O3Rb2Sn2 (R-3m, #166) by DFT (r2SCAN) => cell volume per atom 23.3 A^3/atom; vs experiment: volume = 23.07 Å³/atom (diffraction)
Li5Pb6 (Immm) by r2SCAN+rVV10 => cell volume per atom 22.9 A^3/atom
Cs2SnCl4 (Aea2) by r2SCAN+rVV10 => cell volume per atom 37.0 A^3/atom
La2NaO6P (C2, #5) by r2SCAN+rVV10 => cell volume per atom 14.9 A^3/atom
PbSb2Th3 (P-3m1, #164) by DFT-PBEsol => cell volume per atom 31.7 A^3/atom
HgCdSiSe4 (I-4) by r2SCAN+rVV10 => cell volume per atom 25.8 A^3/atom
HfSb (P2_13, #198) by DFT (r2SCAN) => cell volume per atom 22.1 A^3/atom
Li2PdPb (F-43m) by DFT (r2SCAN) => cell volume per atom 16.9 A^3/atom
CsB6 (Pm-3m) by DFT (r2SCAN) => cell volume per atom 11.7 A^3/atom
F4Ni (I4_1md, #109) by r2SCAN+U => cell volume per atom 10.7 A^3/atom
BFO3Pb2 (P3m1, #156) by DFT-PBEsol => cell volume per atom 16.9 A^3/atom; vs experiment: BFO3Pb2 (P63/m): volume = 15.75 Å³/atom (296 K, diffraction)
BaGe3Pd (I4mm, #107) by DFT (r2SCAN) => cell volume per atom 21.8 A^3/atom